monoclinic CuGeF4 (C2/c, #15), at 9 GPa; AM05; magnetization M: 0.17 μ_B/atom
FeCo2PtNi4 (Pmmm); HISS; magnetization M: 1.42 μ_B/atom
rhombohedral CoSnBr6 (R-3, #148); DFT-PBEsol; magnetization M: 0.38 μ_B/atom
AgFe2SbTe4 (Aem2); DFT-PBEsol; magnetization M: 0.04 μ_B/atom
trigonal MnSe (P-3m1, #164), -2% biaxial strain in the (0001) plane; r²SCAN+rVV10; magnetization M: 0.00 μ_B/atom
tetragonal ScMn2Ga4 (I4/mmm, #139); DFT-r2SCAN; magnetization M: 0.81 μ_B/atom
Ni6In (R-3); DFT-HSE06 (remark: doubtful: the cell isn't fully relaxed); magnetization M: 0.78 μ_B/atom
cubic FeNi3S4 (P-43m, #215); DFT (LDA); magnetization M: 0.06 μ_B/atom
cubic Cs2LiMnCl6 (Fm-3m, #225); WC; magnetization M: 0.40 μ_B/atom
orthorhombic CsUZrTe5 (Pmma, #51), +0.75% shear strain between [001] and [010]; HISS (remark: doubtful); magnetization M: 0.30 μ_B/atom
tetragonal Fe2Rh8Zn2SnPb3 (I4/mmm, #139), -0.8% uniaxial strain along [001]; HSE12s (remark: doubtful: the cells may be in different spin or electronic states, so their differences needn't come from the stated change); magnetization M: 0.50 μ_B/atom
CrB-type MnB, +1% biaxial strain in the (001) plane; DFT-PBEsol; magnetization M: 0.84 μ_B/atom; vs lab value: unstrained MnB (Cmcm): saturation moment per atom = 0.77 μB (10 K, vibrating-sample magnetometry)
SrCrO2 (P4/mmm), +2% biaxial strain in the (100) plane, other dimensions held; DFT-HSE06; magnetization M: 0.00 μ_B/atom
trigonal Fe2Ga (P-3m1, #164); DFT-PBEsol; magnetization M: 1.47 μ_B/atom
orthorhombic Fe5Pt4Pd (Pmmm, #47), at 8 GPa; DFT-PBEsol; magnetization M: 1.58 μ_B/atom
tetragonal NbMo2CrN2 (P4mm, #99), +2% biaxial strain in the (001) plane; DFT-HSE06 (remark: doubtful); magnetization M: 0.38 μ_B/atom
cubic Cr3Ge (Fm-3m, #225); TASK; magnetization M: 0.68 μ_B/atom
MnCo2Pb (Fm-3m), +1.5% uniaxial strain along [001]; MS-B86bl; magnetization M: 1.33 μ_B/atom
Fe4Al3Ge (P4/mmm); PBEsol+SOC; magnetization M: 0.22 μ_B/atom
tetragonal LaMnPtGe2 (I-4m2, #119), -1% biaxial strain in the (001) plane; DFT-PBEsol; magnetization M: 0.00 μ_B/atom
orthorhombic ordered MnAl1.5Ga1.5 (Cmm2, #35); DFT (LDA); magnetization M: 0.41 μ_B/atom
rhombohedral Eu3HgSTe3 (R3m, #160), +1% biaxial strain in the (11-20) plane; DFT-HSE06; magnetization M: 2.62 μ_B/atom
tetragonal ScCrO4 (I4_1/amd, #141), spins alternating (001) planes; DFT-PBEsol; magnetization M: 0.00 μ_B/atom
tetragonal Ti5Ag3 (P4/mmm, #123); DFT-HSE06; magnetization M: 0.17 μ_B/atom
orthorhombic NbVO4 (Pmc2_1, #26); DFT-r2SCAN; magnetization M: 0.33 μ_B/atom
rhombohedral Co4MnVS8 (R3m, #160); DFT-r2SCAN; magnetization M: 0.42 μ_B/atom
hexagonal UPt4B (P6/mmm, #191), +1% biaxial strain in the (11-20) plane; PBEsol+SOC; magnetization M: 0.28 μ_B/atom
rhombohedral HfCuF6 (R-3, #148); DFT-r2SCAN; magnetization M: 0.12 μ_B/atom
EuZn (Pnma), on the lattice of EuAg; DFT-r2SCAN; magnetization M: 3.75 μ_B/atom
tetragonal Ni2AuZn (P4/mmm, #123), at 5 GPa; DFT (LDA); magnetization M: 0.09 μ_B/atom
tetragonal CrRhPd6 (P4/mmm, #123); DFT (LDA) (remark: doubtful); magnetization M: 0.00 μ_B/atom
rhombohedral KOsF6 (R-3, #148); DFT-PBEsol; magnetization M: 0.38 μ_B/atom